DFT results

cubic Y2O3 (space group Ia-3) was studied in hybrid DFT (HSE06), where its magnetic moment equals 0.00 μB/atom.
α-magnesium sulfate was studied in hybrid DFT (HSE06), where its calculated lowest direct bandgap equals 8.04 eV.
Within DFT (r2SCAN), the (110) surface of Ir1 Mg1 O4 (space group P2/c, monoclinic) is found to have a surface formation energy of 0.92 J m⁻².
Within DFT (r2SCAN), B1 N2 Zr4 (space group Cmcm, orthorhombic) is found to have a D_calc of 6.72 g/cm³, a signed distance to the hull of all other phases (positive above) of 56 meV per atom, a cohesive energy E_c of 6.85 eV per atom and a total density of states (TDOS) at E_F of 0.31 per eV per atom.
Within DFT (r2SCAN), Al4 Pr1 Ru1 (space group Pmma, orthorhombic) is found to have an E_form of -0.61 eV per atom.
Within Boltzmann equation in r2SCAN, SrCa2UN4 (space group Fmm2) is found to have a fraction of the phonon thermal conductivity carried by interband tunneling at 300 K (r2SCAN BTE) of 4.17 %, a lattice thermal conductivity anisotropy ratio κ_max/κ_min at 300 K (BTE, r2SCAN) of 1.31, a smallest eigenvalue of the κ_L tensor at 300 K (r2SCAN-BTE) of 5.87 W/m-K, a mean relative phonon linewidth at 300 K (BTE, r2SCAN) of 2.38 % and an avg. lattice thermal conductivity (LTC) at 300 K with the r2SCAN meta-GGA of 6.53 W/m-K.
eta-carbide Mo3Mn3C was studied in DFT (r2SCAN), where its D_calc equals 8.51 g/cm³, its signed distance to the hull of all other phases (positive above) equals 13 meV per atom, its cohesive energy E_c equals 4.92 eV per atom and its total density of states (TDOS) at E_F equals 0.52 per eV per atom.
Within DFT (r2SCAN), Ca2 Si6 Sr1 (space group C2/m, monoclinic) is found to have an electron-phonon resistivity at 300 K along the direction of highest conductivity of 22.03 μΩ·cm.
CdI2-type magnesium bromide was studied in HSE06+D3, where its E_form equals -1.67 eV per atom. Experimentally, it has a formation enthalpy of -524.2 kJ/mol (powder, 298 K, solution calorimetry).
Within hybrid DFT (HSE06), Ba1 Ga2 Ge2 O8 (space group P21/c, monoclinic) is found to have an average volume per atom of 15.9 Å^3/atom. When it is measured, the volume is 15.61 Å³/atom (diffraction).
Be1 Mg1 P4 Sn2 (space group I-4, tetragonal) was studied in r2SCAN's bands fitted to HSE06's (with spin-orbit coupling), where its HSE06 band gap of the underlying bands, including spin–orbit coupling equals 1.86 eV.
Within DFT (r2SCAN), B1 Ba1 Li1 O3 (space group P21/c, monoclinic) is found to have a D_calc of 4.46 g/cm³, a signed distance to the hull of all other phases (positive above) of -43 meV per atom and a cohesive energy E_c of 5.89 eV per atom.
Within DFT (r2SCAN), Mo1 O3 Y1 (space group Pnma, orthorhombic) is found to have a magnetic moment of 0.00 μB/atom.
Within hybrid DFT (HSE06), Cu1 K1 Sc2 Se4 (space group Cmcm, orthorhombic) is found to have a calculated bandgap energy of 1.50 eV.
Within DFT (r2SCAN), the (100) surface of Ga7 Ge1 Na2 (space group P-4m2, tetragonal) is found to have a surface formation energy of 0.60 J m⁻².
Within DFT (r2SCAN), Cd1 Mg1 Te4 Zn2 (space group I-4, tetragonal) is found to have an average volume per atom of 31.4 Å^3/atom.
Within DFT (r2SCAN), Pt1 Sn1 Y1 (space group Pnma, orthorhombic) is found to have a D_calc of 10.21 g/cm³, a signed distance to the hull of all other phases (positive above) of 12 meV per atom, a cohesive energy E_c of 5.52 eV per atom and a total density of states (TDOS) at E_F of 0.42 per eV per atom.
Within DFT (r2SCAN), η-carbide-type Zr4Pd2O is found to have a plasma frequency anisotropy ω_p,mid/ω_p,max along the principal axes of 1, a solar absorptance of a flat surface of 47 %, a visible light transmittance of a film 10 nm thick of 33 %, a quasi-static Q_LSPR (−ε_1/ε_2) at 633 nm of 0.00, a reflectance at 633 nm of 50 % and a difference in %R between polarizations (λ = 633 nm) of 0 points.
YCu4Be (space group P-6m2) was studied in DFT (r2SCAN), where its bulk resistivity at room temperature equals 16.1 μΩ·cm.
Mg1 N2 Zn2 (space group P-3m1, trigonal) was studied in optB86b-vdW, where its magnetic moment equals 0.00 μB/atom.
Ga2 Ge1 O5 (space group Pnnm, orthorhombic) (temperature: 300) was studied in hybrid DFT (HSE06), where its HSE06 BTE lattice thermal conductivity κ_L in the best-conducting direction at 300 K equals 5.41 W/m-K, its average isotopically pure lattice thermal conductivity at 300 K (BTE, HSE06) equals 4.33 W/m-K, its fractional four-phonon scattering rate Γ_4/Γ_tot of heat-carrying phonons at 300 K from the HSE06 Boltzmann transport equation (BTE) equals 12.9 %, its Λ_50 at 300 K (phonon BTE, HSE06) equals 35.8 nm, its a-axis lattice thermal conductivity at 300 K (BTE, HSE06) equals 3.13 W/m-K and its κ_L along b at 300 K (BTE, HSE06) equals 4.33 W/m-K.
Ag2 Ge1 S2 Te1 (space group Cmc21, orthorhombic) was studied in DFT (r2SCAN), where its magnetic moment equals 0.00 μB/atom.
Within DFT (r2SCAN), As1 Hf4 Ni1 (space group I422, tetragonal) is found to have an average volume per atom of 18.4 Å^3/atom.
The (0001) surface of CaHgSn (space group P63mc) was studied in DFT (r2SCAN), where its surface formation energy equals 0.72 J m⁻².